DFT results

PBEsol gives InLiCs2Cl6 in P-3m1 a calculated band gap of 3.58 eV.
r²SCAN gives BaMg3Te4 in Pm-3m a density of 4.671 g/cm³, a mean distance to the nearest neighbour of 3.176 Å, a lattice constant a of 6.351 Å, a mean distance from Ba to its 6 nearest neighbours of 3.176 Å and a mean distance from Mg to its 6 nearest neighbours of 3.176 Å.
r²SCAN+D4 predicts that CsH in P63/mmc (remark: without LO-TO splitting) has a highest zone-center phonon frequency of 757 cm⁻¹.
SevenNet-l3i5 (machine-learned potential) predicts that Cs2AuBr in P4/mmm has an elastic constant C44 of 3.94 GPa, a Poisson's ratio (Hill average) of 0.328, a longitudinal speed of sound in a polycrystal of 1.966 km/s, a transverse speed of sound in a polycrystal of 0.994 km/s and an elastic Debye temperature of 94.81 K.
PBEsol predicts that ScK3Cl6 in R-3 (+2.4% uniaxial strain along [0001]) has a lowest optical phonon at the zone centre (negative if imaginary) of 55.91 cm⁻¹.
HSE06+BSE gives Ca5Se4Te in I4/m a refractive index at 589 nm with excitons of 2.581.
PBEsol predicts that ZrNiAuAl in P-6m2 has a density of states within about 0.2 eV of the Fermi level of 0.486 states/eV per atom, a shear modulus (Hill average) of 70.95 GPa, a Young's modulus (Hill average) of 185.3 GPa, an elastic constant C11 of 250.3 GPa, an elastic constant C12 of 122.4 GPa and an elastic constant C13 of 96.03 GPa.
Stillinger-Weber (force field) predicts that Zn4CdS5 in R3m has an elastic constant C44 of 24.86 GPa, a Poisson's ratio (Hill average) of 0.336, a longitudinal speed of sound in a polycrystal of 5.260 km/s, a transverse speed of sound in a polycrystal of 2.614 km/s and an elastic Debye temperature of 318.0 K.
HSE06 predicts that CuPd3 in I4/mmm has a mean Fermi velocity of 3.861 10⁵ m/s.
PBEsol gives Cd4S3Te in Amm2 a volume of 26.9 Å³ per atom.
PBEsol gives PdV in P4/nmm (on the lattice of TaPd) a calculated band gap of 0.00 eV.
HSE06+D3(BJ) predicts that rubidium hexachlorozirconate in R-3 (+3.6% biaxial strain in the (11-20) plane) (remark: doubtful: the cells may differ in a second way, such as a distortion that only some of them made, so their differences needn't come from the stated change) has a calculated band gap of 4.93 eV.
TASK predicts that Zn4SeS3Br4 in P1 has a hole mass (harmonic mean over directions) of 1.125 m_e.
BEEF-vdW gives RuSrTeO6 in P312 (-2.4% uniaxial strain along [0001]) a largest spin moment on one atom of 1.473 μB, an energy relative to the unstrained cell of 2.613 meV/atom and a uniaxial stress, positive in tension of -2.083 GPa.
r²SCAN predicts that W2VHf in Cmmm (on the lattice of NbVW2) has an electron-phonon coupling constant λ of 0.786 and an electrons' mean free path at 300 K of 5.139 nm.
PBEsol gives In4C2SSe in I-4 an elastic Debye temperature of 300.1 K.
r²SCAN gives Al2IrRh in Fm-3m a density of states within about 0.2 eV of the Fermi level of 0.308 states/eV per atom, a mean Fermi velocity of 4.580 10⁵ m/s, a shear modulus (Hill average) of 106.8 GPa, a Young's modulus (Hill average) of 278.1 GPa, an elastic constant C11 of 337.7 GPa and an elastic constant C12 of 182.4 GPa.
PBEsol gives Cs2Mg2AsSb in P4mm a hole mass (harmonic mean over directions) of 0.542 m_e, a shear modulus (Hill average) of 14.27 GPa, a Young's modulus (Hill average) of 34.61 GPa, an elastic constant C11 of 51.93 GPa and an elastic constant C12 of 6.50 GPa.
BEEF-vdW predicts that Sn4Se3S3 in P2/m has a bulk modulus of 18 GPa.
MACE-MPA-0 (machine-learned potential) predicts that NbNiAg in P63/mmc has a formation energy of 0.12 eV per atom.
PBEsol gives Pt2ZrSr in P4/mmm a bulk modulus of 98 GPa.
CHGNet 0.3.0+D3(BJ) (machine-learned potential) predicts that GaCuI4 in I-4 (at 1 GPa) has a volume of 32.2 Å³ per atom. In the lab, GaCuI4 (I-4) at ambient pressure shows a volume of 35.91 Å³/atom (diffraction).
HSE06 gives InGa2BN4 in R3m a lowest optical phonon at the zone centre (negative if imaginary) of 67.55 cm⁻¹.
PBEsol gives Y2MgF8 in C2/m a lowest optical phonon at the zone centre (negative if imaginary) of 107.8 cm⁻¹, a mean electronic relative permittivity of 2.385 and a long-wavelength refractive index (mean over directions) of 1.544.